| Crystal | Space group | Case | expt. | Functional | Result |
|---|---|---|---|---|---|
| YPd2As2 | P-3m1 | on the lattice of YCu2As2 | - | HISS+SOC | mean density of states in a window of roughly ±0.2 eV centred on E_F 0.458 states/eV per atom |
| WPd3 | I4/mmm | at 5 GPa | - | MS2 | mean density of states in a window of roughly ±0.2 eV centred on E_F 0.632 states/eV per atom; mean Fermi velocity ⟨v_F⟩ 3.966 10⁵ m/s |
| BaCu2 | P6/mmm | - | - | LDA | mean density of states in a window of roughly ±0.2 eV centred on E_F 0.431 states/eV per atom; mean Fermi velocity ⟨v_F⟩ 5.554 10⁵ m/s; Voigt–Reuss–Hill shear modulus 24.54 GPa; polycrystalline Young's modulus (Hill) 63.79 GPa; C11 89.66 GPa; C12 41.59 GPa |
| MoSTe | C2/m | - | - | rVV10 | mean density of states in a window of roughly ±0.2 eV centred on E_F 0.400 states/eV per atom |
| molybdenum | Im3̄m | - | plasma energy 7.46 eV (by Drude fit to optical constants); Mo (Im-3m): product of resistivity and mean free path 6.2 10⁻¹⁶ Ω m² (film, 295 K, by Fuchs' model, Fuchs-Sondheimer fit of resistivity against thickness) | r²SCAN | mean density of states in a window of roughly ±0.2 eV centred on E_F 0.568 states/eV per atom; mean Fermi velocity ⟨v_F⟩ 8.395 10⁵ m/s; unscreened plasma energy averaged over polarisation directions 8.705 eV; direction-averaged resistivity scaling figure of merit (ρ_0λ) 6.195 10⁻¹⁶ Ω m² |
| famatinite-type Cu₃AsSe₄ | - | uniaxially strained by +1.6% along [001], zero transverse strain | - | OFR2 | mean density of states in a window of roughly ±0.2 eV centred on E_F 0.351 states/eV per atom; energy relative to the unstrained structure 1.051 meV/atom; applied uniaxial stress (σ > 0 for tension) 1.349 GPa |
| Mo₃AlGa₂Sb₃ | Fmm2 | -1.6% equibiaxial strain in (100) | - | r²SCAN+SOC | mean density of states in a window of roughly ±0.2 eV centred on E_F 0.098 states/eV per atom; energy relative to the unstrained structure 10.81 meV/atom; mean in-plane stress σ_∥ (positive = tensile) -6.587 GPa |
| BaSrFe₂N₆ | Fm3̄m | - | - | PBEsol+SOC | mean density of states in a window of roughly ±0.2 eV centred on E_F 0.956 states/eV per atom; largest single-site spin moment (m_max) 1.636 μ_B; largest magnitude of the atomic orbital moment μ_L 0.008 μ_B |
| MgPd3Au2 | P-3m1 | on the lattice of MgPd3Cu2 | - | PBEsol+SOC | mean density of states in a window of roughly ±0.2 eV centred on E_F 0.208 states/eV per atom |
| VFeSb | P63/mmc | -1.5% uniaxial strain along [1-100] | - | HISS | mean density of states in a window of roughly ±0.2 eV centred on E_F 0.396 states/eV per atom |
| InYTe₂ | R3m | in the unit cell of InBiTe₂ | - | PBEsol | mean density of states in a window of roughly ±0.2 eV centred on E_F 0.068 states/eV per atom |
| FePtNi | I4mm | - | - | LDA | mean density of states in a window of roughly ±0.2 eV centred on E_F 0.862 states/eV per atom; mean Fermi velocity ⟨v_F⟩ 3.789 10⁵ m/s; spin polarization near the Fermi level -39.67 %; largest single-site spin moment (m_max) 2.643 μ_B |